Computed values

Crystal	Space group	Theory	V/N [Å^3/atom]	lab value
K₂SnBi₂	Ibam	r2SCAN+rVV10	41.4	-
CaMnFe₂O₆	Amm2	r2SCAN+U	12.6	-
CaCo2O6	P-31m	DFT (r2SCAN)	11.2	-
LiNdMnGe2	I-4m2	DFT (r2SCAN)	19.1	-
LaZn3	Cmcm	DFT (PBE)	20.6	-
Tl₂Pb₇S₁₀	P3̄m1	DFT (r2SCAN)	27.4	-
FeRuO₄	I4₁md	DFT (r2SCAN)	10.3	-
NaSe	P63/mmc	r2SCAN+rVV10	24.7	-
FeVO4	Cc	hybrid DFT (HSE06)	10.6	FeVO4 (Cmcm): volume 11.86 Å³/atom (diffraction)
LiLaAs2	P21/m	DFT (r2SCAN)	22.2	-
Rb₂PdBr₅	I4/mmm	HSEsol	34.6	-
ScPt₂Cu	Fm3̄m	DFT (r2SCAN)	15.4	-